First-principles data

[TPSS] CdAg3 (P63/mmc): DOS within ~0.2 eV of EF = 0.251 states/eV per atom
[r2SCAN] cubic LaSn (No. 221): volume = 31.3 A^3/atom
[SG4] AgZn2InSe4 (Pm): volume = 24.8 A^3/atom
[PBEsol] monoclinic Ta3Nb2VAs3P3 (No. 5), +3% axial strain in the [001] direction: strain energy = 13.53 meV/atom, axial stress under uniaxial loading (tensile positive) = 8.842 GPa
[HSE06] spinel nickel germanate, external pressure of 2.5 GPa: highest spin moment of any atom = 1.709 μB, median energy of optical excitations = 11.48 eV [measured: Ni2GeO4 (spinel, Fd-3m) at ambient pressure: ordered moment = 2.2 μB (for Ni, neutron diffraction)]
[LAK] Ge8SiC7 (P3m1), at 1.5 GPa: DOS within ~0.4 eV of EF = 0.221 states/eV per atom
[revTPSS] tetragonal ZrTiGe2Se2 (No. 99): volume = 17.9 A^3/atom
[LDA] hexagonal manganese diboride (MnB2) (No. 191), +1.2% axial strain in the [0001] direction: volume = 7.2 A^3/atom [measured: unstrained MnB2 (P6/mmm): volume = 7.93 Å³/atom (diffraction)]